{"compound": "SnCdSe2", "space_group": "P4mm", "method": "rev-vdW-DF2", "lattice constant a [Å]": 5.250, "lattice constant c [Å]": 3.935, "density [g/cm³]": 5.956, "mean distance to the nearest neighbour [Å]": 2.771}
{"compound": "ordered GaSe₀.₇₅S₀.₂₅", "system": "nanosheet", "method": "PBE", "remark": "doubtful", "ionization energy [eV]": 5.92}
{"compound": "ZnCa₂O₂Cl₂", "space_group": "I4/mmm, #139", "method": "PBEsol+D3", "lowest optical phonon at the zone centre (negative if imaginary) [cm⁻¹]": 109.0}
{"compound": "ordered In₁.₅Ga₀.₅O₃", "space_group": "R3, #146", "method": "PBEsol", "remark": "doubtful", "hole mass (harmonic mean over directions) [m_e]": 1.643}
{"compound": "W", "space_group": "Im3̄m, #229", "method": "PBEsol", "volume [Å³ per atom]": 15.7, "experiment": "volume = 15.85 Å³/atom (diffraction)"}
{"compound": "Ruddlesden-Popper Sr2SnO4", "space_group": "I4/mmm", "system": "+0.8% biaxial strain in the (110) plane", "method": "rigid-ion Morse (force field)", "volume [Å³ per atom]": 15.2}
{"compound": "CdZnTi2O6", "space_group": "R3", "system": "-0.5% biaxial strain in the (0001) plane", "method": "PBEsol", "calculated band gap [eV]": 3.06}
{"compound": "Co₃FeNb₃B₇", "space_group": "Cmcm, #63", "method": "PBE", "volume [Å³ per atom]": 9.3}
{"compound": "HfSi₂", "space_group": "I4/mmm, #139", "method": "PBE", "remark": "without LO-TO splitting", "highest zone-center phonon [cm⁻¹]": 277}
{"compound": "AuIn₂Sb₃", "space_group": "Cm, #8", "system": "Imm2-type ordering", "method": "PBEsol", "calculated band gap [eV]": 0.00}
{"compound": "AgCrSeTe", "space_group": "R3m", "system": "-1.5% biaxial strain in the (0001) plane", "method": "r2SCAN", "density of states within about 0.2 eV of the Fermi level [states/eV per atom]": 0.430, "mean Fermi velocity [10⁵ m/s]": 4.141, "spin polarisation near the Fermi level [%]": 87.92, "largest spin moment on one atom [μB]": 3.429}
{"compound": "Ti₂ThO₆", "space_group": "C2/c, #15", "system": "[010] axis strained uniaxially by -1%", "method": "HSE06", "calculated band gap [eV]": 4.90}
{"compound": "ordered Mg₀.₅Zn₀.₅O", "space_group": "P4̄m2, #115", "system": "under biaxial strain of +1.2% in the (001) plane", "method": "PBE", "lattice constant a [Å]": 3.321, "lattice constant c [Å]": 4.464, "density [g/cm³]": 4.104, "mean distance to the nearest neighbour [Å]": 1.996, "shortest distance from Zn to its first shell of neighbours [Å]": 2.011, "longest distance from Zn to its first shell of neighbours [Å]": 2.011}
{"compound": "GeSb₂Te₄", "system": "nanosheet", "method": "PBE", "remark": "doubtful", "electron affinity [eV]": 4.82}
{"compound": "beta′-ZnAg", "space_group": "Pm-3m", "method": "WC", "density of states within about 0.2 eV of the Fermi level [states/eV per atom]": 0.243, "mean Fermi velocity [10⁵ m/s]": 14.65}
{"compound": "ordered ZrGa₁.₅Al₁.₅", "space_group": "P4̄m2, #115", "method": "PBE", "density [g/cm³]": 5.644, "mean distance to the nearest neighbour [Å]": 2.898, "lattice constant a [Å]": 4.102, "lattice constant c [Å]": 8.261, "mean distance from the Ga site to its 12 nearest neighbours [Å]": 2.910}